{"formula": "tetragonal ZrTaC₂", "sg": "P4/mmm, no. 123", "case": "biaxial ε_∥ = +0.8%, (001) plane", "xc": "PBEsol", "volume [Å³/atom]": 11.9}
{"formula": "cubic Ti₇Nb", "sg": "Im3̄m, no. 229", "xc": "PBE", "volume [Å³/atom]": 17.2}
{"formula": "rhombohedral In₅BN₆", "sg": "R3, no. 146", "xc": "HSE06@PBE", "theoretical smallest direct gap [eV]": 1.073}
{"formula": "hcp Mg", "sg": "P63/mmc", "case": "+0.75% uniaxial strain along [11-20]", "xc": "EAM (force field)", "energy relative to the unstrained cell [meV/atom]": 0.228, "uniaxial stress, positive in tension [GPa]": 0.426}
{"formula": "trigonal SnCSi₂O₈", "sg": "P3m1, no. 156", "xc": "MACE-MPA-0+D3(BJ) (machine-learned potential)", "lowest optical phonon at the zone centre (negative if imaginary) [cm⁻¹]": -229.3}
{"formula": "NbWS3Te", "sg": "P3m1", "xc": "LDA", "remark": "doubtful: it includes the strain energy of another functional's geometry", "formation energy [eV/atom]": -0.91}
{"formula": "trigonal TiSiC₂", "sg": "P3m1, no. 156", "case": "biaxial ε_∥ = +1%, (0001) plane", "xc": "HSE06", "theoretical band gap [eV]": 1.96}
{"formula": "orthorhombic CoNiGeSi", "sg": "Pmm2, no. 25", "xc": "PBE", "formation energy [eV/atom]": -0.29}
{"formula": "NaCl-type sodium hydride", "xc": "WC", "volume [Å³/atom]": 13.8, "experimental value": "volume 14.53 Å³/atom (diffraction)"}
{"formula": "fcc elemental ruthenium", "case": "4 GPa", "xc": "MACE-MPA-0 (machine-learned potential)", "volume [Å³/atom]": 13.9, "experimental value": "Ru (P63/mmc) at ambient pressure: volume 13.57 Å³/atom (diffraction)"}
{"formula": "hexagonal TlGaSSe", "sg": "P6̄m2, no. 187", "xc": "PET-OMAD-S+D3(BJ) (machine-learned potential)", "volume [Å³/atom]": 24.4}
{"formula": "hexagonal cadmium monosulfide", "sg": "P6₃/mmc, no. 194", "xc": "LDA", "remark": "without LO-TO splitting", "highest zone-center phonon [cm-1]": 264, "experimental value": "CdS (F-43m): highest zone-centre phonon 246 cm⁻¹ (film, 4.1 nm, 100 K, in situ resonant Raman)"}
{"formula": "Sb₂SeTe₂", "case": "nanosheet", "xc": "WC", "remark": "doubtful", "ionization potential [eV]": 5.57}
{"formula": "3C-SiC", "sg": "F-43m", "case": "+1% biaxial strain in the (001) plane, other dimensions held", "xc": "PBE", "theoretical band gap [eV]": 1.28, "experimental value": "unstrained SiC (3C, F-43m): band gap 2.23 eV (300 K)"}
{"formula": "wurtzite indium monoarsenide", "sg": "P6₃mc, no. 186", "xc": "revPBE", "volume [Å³/atom]": 30.6, "experimental value": "InAs (F-43m): volume 27.79 Å³/atom (diffraction)"}
{"formula": "rhombohedral Al₈AsP₃Sb₄", "sg": "R3m, no. 160", "xc": "PBEsol", "electron effective mass [m_e]": 0.18}
{"formula": "BaMgGa4", "sg": "Pmmm", "xc": "PBE", "formation energy [eV/atom]": -0.24}
{"formula": "cubic BaCo₃Mn₄O₁₂", "sg": "Im3̄, no. 204", "xc": "PBE+U", "largest spin moment on one atom [μB]": 3.810}
{"formula": "orthorhombic MnFe₂Pt₄Ni₅", "sg": "Pmmm, no. 47", "case": "-2% strain applied along the [100] axis", "xc": "PBEsol", "longest distance from Mn to its first shell of neighbours [Å]": 2.622, "mean transverse strain [%]": 0.759}
{"formula": "tetragonal CuNi₂AgAl₄", "sg": "P4/mmm, no. 123", "xc": "PET-OMat-S (machine-learned potential)", "volume [Å³/atom]": 13.3}
{"formula": "hexagonal Ni₈SiGe₃", "sg": "P6̄m2, no. 187", "xc": "LDA", "density of states within about 0.4 eV of the Fermi level [states/eV per atom]": 0.563}
{"formula": "indium monoiodide", "case": "nanosheet, ε_yy = +1%, other strain components zero, y in-plane and ⊥ shortest lattice vector", "xc": "LDA", "remark": "doubtful", "hole mass (harmonic mean over directions) [m_e]": 0.224}
{"formula": "monoclinic TaSi₃C₂Ge₂", "sg": "Pm, no. 6", "case": "+1.6% strain applied along the [100] axis", "xc": "PBE", "longest distance from C to its first shell of neighbours [Å]": 1.891}
{"formula": "trigonal TiNbAlC", "sg": "P3̄m1, no. 164", "case": "+3.6% strain applied along the [0001] axis", "xc": "r2SCAN", "lattice constant a [Å]": 3.058, "lattice constant c [Å]": 14.36, "density [g/cm³]": 5.133, "mean distance to the nearest neighbour [Å]": 2.346, "shortest distance from Ti to its first shell of neighbours [Å]": 2.116, "longest distance from Ti to its first shell of neighbours [Å]": 2.116}
{"formula": "hexagonal lutetium monosulfide", "sg": "P6₃/mmc, no. 194", "xc": "r2SCAN", "density of states within about 0.2 eV of the Fermi level [states/eV per atom]": 0.533, "mean Fermi velocity [10⁵ m/s]": 4.565, "energy relative to the rocksalt structure [meV/atom]": 101.0}
{"formula": "orthorhombic Ru₇Co", "sg": "Amm2, no. 38", "case": "+1% strain applied along the [001] axis", "xc": "GFN1-xTB (tight binding)", "energy relative to the unstrained cell [meV/atom]": 1.363, "uniaxial stress, positive in tension [GPa]": 3.053}
{"formula": "CsKMgSe2", "sg": "P-4m2", "xc": "PBEsol", "remark": "without LO-TO splitting", "highest zone-center phonon [cm-1]": 250}
{"formula": "PtCo2Ni", "sg": "P3m1", "case": "-2.4% uniaxial strain along [1-100], other dimensions held", "xc": "PW91", "density of states within about 0.2 eV of the Fermi level [states/eV per atom]": 0.876, "mean Fermi velocity [10⁵ m/s]": 3.600, "spin polarisation near the Fermi level [%]": -61.91, "largest spin moment on one atom [μB]": 1.779, "energy relative to the unstrained cell [meV/atom]": 9.843, "uniaxial stress, positive in tension [GPa]": -10.77}
{"formula": "Na3FeO4", "sg": "Pmn21", "case": "+0.8% biaxial strain in the (001) plane", "xc": "LDA+U", "largest spin moment on one atom [μB]": 2.469}
{"formula": "trigonal In₃ScAl₂N₆", "sg": "P31m, no. 157", "case": "keeping the Ga₃ScAl₂N₆ lattice", "xc": "HSE06", "theoretical band gap [eV]": 3.10}
{"formula": "monoclinic Ag₃Cu₃Sn₂", "sg": "Pm, no. 6", "xc": "SevenNet-0 (machine-learned potential)", "formation energy [eV/atom]": 0.03}
{"formula": "monoclinic InGa₂AlS₆", "sg": "Cm, no. 8", "xc": "rSCAN", "theoretical smallest direct gap [eV]": 1.461}